## lanthanum tantalate in I41/a, No. 88
HSE06 with spin-orbit coupling results
direct–fundamental bandgap difference ΔEg in HSE06 with SOC: 0.19 eV

## SmReB2 in Pnma
r2SCAN results
B0: 204 GPa

## Ba4Cu3SbO12 in R-3m, No. 166
r2SCAN results
maximum local magnetic moment: 0.96 μ_B
μ_0M_s: 0.00 T
E(lowest non-FM order) − E(FM): -72.3 meV per magnetic atom

## Ta10W5Re3Sn2 in R-3m, No. 166
r2SCAN results
volume per atom: 17.1 Å3/atom

## U3Pd3Ga8 in C2/m
r2SCAN results
maximum local magnetic moment: 2.62 μ_B
μ_0M_s: 0.00 T
absolute value of the spin polarization at EF: 0.0 %
E(lowest non-FM order) − E(FM): -40 meV per magnetic atom

## Ni3InH in Pm-3m, No. 221
r2SCAN results
B0: 183 GPa

## Mn4Co2Ge3 in Ima2, No. 46
r2SCAN results
theoretical energy gap: 0.00 eV

## Li2Mn2PN in P4mm, No. 99
r2SCAN+rVV10 results
calculated density: 3.61 g/cm3
decomposition energy ΔEd (compound minus competing phases): 144 meV atom⁻¹
atomisation energy per atom: 3.66 eV/atom

## Tl2CdO2 in R-3m, No. 166
r2SCAN+rVV10 results
net magnetization: 0.00 μB per atom

## K2LiCoCl6 in C2/m, No. 12
r2SCAN+rVV10 results
ΔEf: -1.74 eV/atom

## RbSiBO4 in F-43m
PBE results
volume per atom: 13.2 Å3/atom

## cesium aluminate in Fd-3m, No. 227
r2SCAN results
volume per atom: 16.8 Å3/atom
experiment: volume 16.60 Å³/atom (diffraction)

## Bi4CdTe7 in P-3m1
HSE06 results
theoretical lowest direct bandgap: 0.89 eV

## Be3CrO5H in P-3m1
r2SCAN+rVV10 results
calculated density: 3.60 g/cm3

## Cs2BeCrCl6 in P-1, No. 2
r2SCAN+rVV10 results
maximum local magnetic moment: 3.39 μ_B
μ_0M_s: 0.00 T
E(lowest non-FM order) − E(FM): -51 meV per magnetic atom

## NaSr5Sn2Bi in Imm2, No. 44
PBE results
net magnetization: 0.00 μB per atom

## La4Cu2O4S3 in I4/mmm, No. 139
r2SCAN+rVV10 results
ΔEf: -2.73 eV/atom

## RbZn4P3 in P4/mmm, No. 123, gap: HSE06, wavelength: 589, thickness: 500
an independent-particle absorption spectrum (r2SCAN, shifted to HSE06's gap) results
theoretical offset of the absorption edge above Eg: 1.33 eV
index of refraction at 589 nm: 3.33
refractive-index anisotropy at 589 nm: 0.153

## Pd5Cu10Sn3 in I4mm, No. 107
r2SCAN results
ΔEf: -0.15 eV/atom

## Th4Pa3Rh3 in P63mc, No. 186
r2SCAN results
volume per atom: 25.8 Å3/atom

## thallium hexachloroplatinate in Fm-3m, No. 225
PBE results
ΔEf: -0.83 eV/atom

## Cs4CrP3 in I4/m
r2SCAN+rVV10 results
volume per atom: 34.3 Å3/atom

## pyrite-type zinc disulfide
r2SCAN results
volume per atom: 17.5 Å3/atom

## YAuO2 in P63/mmc
HSE06 results
ΔEf: -2.33 eV/atom